PET-OMAD-S (machine-learned potential) predicts that elemental bismuth-IV (#64) has an average volume per atom of 30.8 A^3/atom. In experiments on Bi (R-3m), the volume is 35.38 Å³/atom (diffraction).